| Formula | Space group | System | Functional | Remark | Result | measured |
|---|---|---|---|---|---|---|
| CuSnO₂ | No. 99 | +1% biaxial strain in the (001) plane | optB88-vdW | - | density of states within about 0.2 eV of the Fermi level 0.383 states/eV per atom; mean Fermi velocity 3.526 10⁵ m/s | - |
| CrMnSb₂ | No. 58 | - | GGA-PBEsol | - | density of states within about 0.2 eV of the Fermi level 0.566 states/eV per atom; spin polarisation near the Fermi level -4.52 %; largest spin moment on one atom 2.893 μB | - |
| FeNiN | No. 123 | - | GGA-PBEsol | - | density of states within about 0.2 eV of the Fermi level 0.735 states/eV per atom; mean Fermi velocity 2.738 10⁵ m/s; spin polarisation near the Fermi level -12.99 %; largest spin moment on one atom 2.096 μB | - |
| rock-salt CrN | - | - | GGA-PBEsol | not the ground state | density of states within about 0.2 eV of the Fermi level 1.176 states/eV per atom; mean Fermi velocity 2.476 10⁵ m/s; spin polarisation near the Fermi level 57.90 %; largest spin moment on one atom 1.643 μB | ordered moment = 2.4 μB (for Cr, in the orthorhombic phase below the Néel point, by neutron diffraction) |
| CrB-type WB | - | - | GGA-PBEsol | - | density of states within about 0.2 eV of the Fermi level 0.397 states/eV per atom; mean Fermi velocity 6.658 10⁵ m/s | - |
| Cu₃Zn₂Al₅ | No. 8 | - | r²SCAN | - | density of states within about 0.2 eV of the Fermi level 0.234 states/eV per atom | - |
| Ti₃MoSi₃Ge | No. 25 | +0.8% biaxial strain in the (100) plane | LDA | - | density of states within about 0.2 eV of the Fermi level 0.617 states/eV per atom | - |
| Ti₂Nb₂Co₅Ni | No. 123 | - | r²SCAN | - | density of states within about 0.2 eV of the Fermi level 0.847 states/eV per atom; spin polarisation near the Fermi level 21.09 %; largest spin moment on one atom 1.521 μB | - |